We ran DFT (PBEsol) on Sr2GeSe4 (P21/m) (lattice parameters set to Sr2GeS4 values) (remark: without LO-TO splitting) and found that its maximum zone-center phonon frequency (no LO-TO splitting) is 311 cm-1.

When Au2CuIn2Sn (R3m) is calculated with SOGGA (remark: doubtful: it includes the strain energy of another functional's geometry), the enthalpy of formation is -0.10 eV/atom.

We ran r2SCAN meta-GGA on Cs2PtF4Cl2 (I4/mmm) (+2% strain along the [001] axis, no transverse cell relaxation) and found that its static dielectric constant is 6.2.

When CuP (Cmcm) is calculated with mBEEF, the volume is 14.8 Å³/atom.

When SrTiO3 (Imma) is calculated with r2SCAN+D3(BJ), the maximum phonon frequency at Γ (simulation cell) is 846.4 cm-1.

When CsMgI3 (cesium magnesium triiodide) (P63/mmc) is calculated with HSE06+BSE, the Eb (lowest direct exciton) is 0.732 eV and the refractive index at λ = 589 nm from the Bethe–Salpeter equation is 2.086.

We ran DFT (PBEsol) on KNa2Au3C6 (C2/m) and found that its mean high-frequency relative permittivity is 4.773 and its long-wavelength index of refraction (isotropic average) is 2.185.

When SrLa2AlN (P4/mmm) is calculated with MACE-MPA-0 (machine-learned potential) (remark: without LO-TO splitting), the maximum zone-center phonon frequency (no LO-TO splitting) is 265 cm-1.

When LaRhZnGe2 (I-4m2) is calculated with r2SCAN meta-GGA, the ρλ along the c-axis is 14.14 10⁻¹⁶ Ω m².

We ran r2SCAN meta-GGA on ordered Mg0.25Cd0.75O (P-43m) and found that its volume is 15.0 Å³/atom.

When NaCaLaBr6 (P3) is calculated with GW (G₀W₀@r2SCAN), the computed smallest direct gap is 6.623 eV.

When Mn2CoIn (P4mm) is calculated with HSE06 hybrid DFT (remark: doubtful: it relaxed to a cell whose proportions differ from the given one's by over 8%), the magnetic moment is 2.56 μB/atom. In experiments on Mn2CoIn (F-43m), the saturation moment per atom is 0.475 μB (polycrystal, 5 K, SQUID).

We ran MACE-MPA-0 (machine-learned potential) on CrNi3S4 (P-43m) and found that its aggregate compressional wave velocity VP is 4.430 km/s, its vt (polycrystal) is 2.141 km/s and its Debye temperature from elastic constants is 275.8 K.

When NaBi2 (Fd-3m) is calculated with MS2 (remark: doubtful: it includes the strain energy of another functional's geometry), the enthalpy of formation is -0.13 eV/atom.

When CoAsO4 (C2/m) (-1.2% biaxial strain in the (100) plane) is calculated with rVV10, the softest optical mode frequency at q = 0 (negative if unstable) is 217.8 cm-1.

We ran MACE-MPA-0 (machine-learned potential) on MgLa2SiO6 (I4/m) (-1.2% biaxial strain in the (001) plane) and found that its strain energy is 3.486 meV per atom and its half-trace of the in-plane stress tensor (compression negative) is -4.219 GPa.

We ran r2SCAN+D3(BJ) on Ca2Cu2SbAs (P-6m2) and found that its DOS within ~0.2 eV of EF is 0.127 states/eV per atom.

When cooperite (platinous sulfide) (-0.8% (110) biaxial strain) is calculated with HSE06 hybrid DFT, the volume is 18.6 Å³/atom. In the lab, unstrained PtS (P42/mmc) shows a volume of 18.36 Å³/atom (diffraction).

We ran DFT (PBEsol) on Rb3SeO4H (P-43m) and found that its softest optical mode frequency at q = 0 (negative if unstable) is 43.55 cm-1, its mean high-frequency relative permittivity is 2.611, its long-wavelength index of refraction (isotropic average) is 1.616 and its birefringence (ne − no) is 0.000.

When Ta2O5 (Pmmn) (-3% uniaxial strain along [010]) is calculated with r2SCAN+rVV10, the computed band gap is 2.95 eV. Experiment gives unstrained Ta2O5 (phase not stated) a band gap of 3.9 eV.

When Fr2RbH3 (I4/mmm) is calculated with SG4 (remark: without LO-TO splitting), the maximum zone-center phonon frequency (no LO-TO splitting) is 618 cm-1.

When ordered In0.6Al0.4As (R3m) (+4.5% [0001] uniaxial strain) is calculated with GW (G₀W₀@r2SCAN), the computed band gap is 0.63 eV.

We ran rVV10 on In2Sb2Te3Se3 (Pm) and found that its enthalpy of formation is -0.26 eV/atom.

When CsRbS2 (Imm2) is calculated with r2SCAN meta-GGA, the computed smallest direct gap is 2.275 eV.